GGA-PBE predicts that Y$_{3}$Sc$_{2}$GaN$_{6}$ (space group P3m1) has a hole mass (harmonic mean over directions) of 0.516 m_e.
r²SCAN gives Ga$_{2}$NP (space group P3m1) an elastic constant C33 of 271.6 GPa and an elastic constant C44 of 57.47 GPa.
rev-vdW-DF2 gives InB4As5 (space group R3m) a density of 5.280 g/cm³, a mean distance to the nearest neighbour of 2.139 Å, a lattice constant a of 3.344 Å, a lattice constant c of 51.88 Å and a mean distance from the As site to its first shell of neighbours of 2.065 Å.
GGA-PBE gives a sheet of WRe2S3Se3 (remark: doubtful) an ionization potential of 4.47 eV.
GGA-PBE gives MnGeO4 (space group Cmmm) a lattice constant a of 6.305 Å, a lattice constant b of 6.348 Å, a lattice constant c of 2.892 Å, a density of 5.497 g/cm³, a mean distance to the nearest neighbour of 1.892 Å and a shortest distance from O to its first shell of neighbours of 1.892 Å.
SCAN predicts that ordered Ge$_{0.5}$Si$_{0.5}$O$_{2}$ (space group P321) (at 6 GPa) has a hole mass (harmonic mean over directions) of 1.756 m_e.
PET-OMat-S (machine-learned potential) gives ScInN2 (space group P4/mmm) an elastic constant C44 of 121.2 GPa.
PBE+D3(BJ) predicts that AuGaCl4 (space group C2/m) (at 2 GPa) (remark: doubtful) has a hole mass (harmonic mean over directions) of 1.220 m_e.
PBE+D3(BJ) gives Te (space group Cmmm) a volume of 31.3 Å³ per atom. Experimentally, Te (P3121) has a volume of 33.99 Å³/atom (diffraction).
GGA-PBEsol gives ordered Si$_{0.5}$Ge$_{0.5}$ (space group P3m1) (+1.5% biaxial strain in the (0001) plane, other dimensions held) a mean distance to the nearest neighbour of 2.403 Å, a shortest distance from Si to its first shell of neighbours of 2.356 Å and a longest distance from Si to its first shell of neighbours of 2.436 Å.
LDA predicts that Pt2Mo-type VNi$_{2}$ (space group Immm) (+2% uniaxial strain along [100], other dimensions held) has a density of states within about 0.2 eV of the Fermi level of 0.866 states/eV per atom and a mean Fermi velocity of 3.446 10⁵ m/s.
GGA-PBE predicts that cubic GeTe (space group Fm-3m) has a volume of 27.6 Å³ per atom. Measurements on it find a volume of 27.27 Å³/atom (diffraction).
MACE-MPA-0 (machine-learned potential) gives ordered PbZr$_{0.5}$Ti$_{0.5}$O$_{3}$ (space group Pmm2) (+1% biaxial strain in the (001) plane) a lowest optical phonon at the zone centre (negative if imaginary) of 36.48 cm⁻¹.
PBE+D3(BJ) gives Al$_{3}$NAs$_{2}$ (space group I-4m2) a bulk modulus of 93 GPa.
GGA-PBEsol predicts that CaTiO3 (space group P4mm) has a lowest optical phonon at the zone centre (negative if imaginary) of 134.8 cm⁻¹, a mean electronic relative permittivity of 5.541, a long-wavelength refractive index (mean over directions) of 2.354 and a birefringence (extraordinary less ordinary index) of -0.129. When CaTiO3 (Pnma) is measured, the electronic permittivity is 6 (300 K). When CaTiO3 (perovskite, Pnma) is measured, the refractive index is 2.34 (at 589 nm). When CaTiO3 (perovskite, orthorhombic, Pnma) is measured, the size of the birefringence is 0.002 (single crystal, at 589 nm).
LDA predicts that ordered Ga$_{0.5}$Al$_{0.5}$As (space group P3m1) has an elastic constant C33 of 159.2 GPa and an elastic constant C44 of 34.81 GPa.
PET-MAD-S 1.6+D3(BJ) (machine-learned potential) gives ZrO2 (space group Pca21) (+1% biaxial strain in the (100) plane) an energy relative to the unstrained cell of 2.859 meV/atom and a mean in-plane stress, positive in tension of 4.157 GPa.
GGA-PBE predicts that V$_{2}$FeNiSb$_{8}$ (space group P2/m) has a lattice constant a of 5.970 Å, a lattice constant b of 3.292 Å, a lattice constant c of 13.55 Å and a β of the conventional cell of 90.20 °.
rSCAN predicts that 4H-Si (space group P63/mmc) has a hole mass (harmonic mean over directions) of 0.270 m_e. Experimentally, Si (phase not stated) has a hole mass of 0.16 m_e (smallest effective mass).
GGA-PBEsol gives CoNi$_{2}$Si$_{6}$ (space group P-3m1) (+1.2% uniaxial strain along [0001]) a mean transverse strain of -0.261 %.
MACE-MPA-0 (machine-learned potential) predicts that La$_{2}$TiGaO$_{6}$ (space group P4/mmm) has a volume of 12.2 Å³ per atom.
MACE-MPA-0+D3(BJ) (machine-learned potential) gives Sn5O6 (space group P21/c) (+2% uniaxial strain along [001], other dimensions held) an energy relative to the unstrained cell of 2.014 meV/atom and a uniaxial stress, positive in tension of 1.815 GPa.
GGA-PBE predicts that Ag2HfMoO6 (space group R-3) has a volume of 12.5 Å³ per atom.
CHGNet 0.3.0+D3(BJ) (machine-learned potential) predicts that rock-salt NaBr (space group Fm-3m) (at 3 GPa) has a volume of 23.3 Å³ per atom. Experimentally, NaBr (Fm-3m) at ambient pressure has a volume of 26.65 Å³/atom (305 K, diffraction).
PET-MAD-S 1.6 (machine-learned potential) gives Sn2GeSi (space group Pmm2) a lowest optical phonon at the zone centre (negative if imaginary) of 65.83 cm⁻¹.
LDA gives ScV$_{2}$N$_{2}$Cl (space group P-6m2) a density of states within about 0.2 eV of the Fermi level of 0.669 states/eV per atom.
GGA-PBE gives Ge3SiO8 (space group P2) (+1% biaxial strain in the (001) plane, other dimensions held) (remark: doubtful) a hole mass (harmonic mean over directions) of 0.890 m_e.
GGA-PBEsol gives Na$_{2}$PdC$_{2}$ (space group P-3m1) (-1.2% biaxial strain in the (0001) plane) a mean electron effective mass of 0.21 electron masses.
PET-OMat-S (machine-learned potential) gives Y$_{3}$Hf$_{3}$CoHg$_{2}$ (space group Amm2) a bulk modulus of 67 GPa.
r2SCAN+D3(BJ) predicts that AuAlNI (space group R3m) has a volume of 20.5 Å³ per atom.
HSE06@PBE predicts that GaAl$_{5}$As$_{6}$ (space group P3m1) has a theoretical band gap of 1.90 eV.
rigid-ion Morse (force field) predicts that Ba$_{2}$CaTi$_{3}$O$_{9}$ (space group P-3m1) has an elastic constant C44 of 74.96 GPa, a Poisson's ratio (Hill average) of 0.272, a longitudinal speed of sound in a polycrystal of 7.278 km/s, a transverse speed of sound in a polycrystal of 4.074 km/s and an elastic Debye temperature of 583.8 K.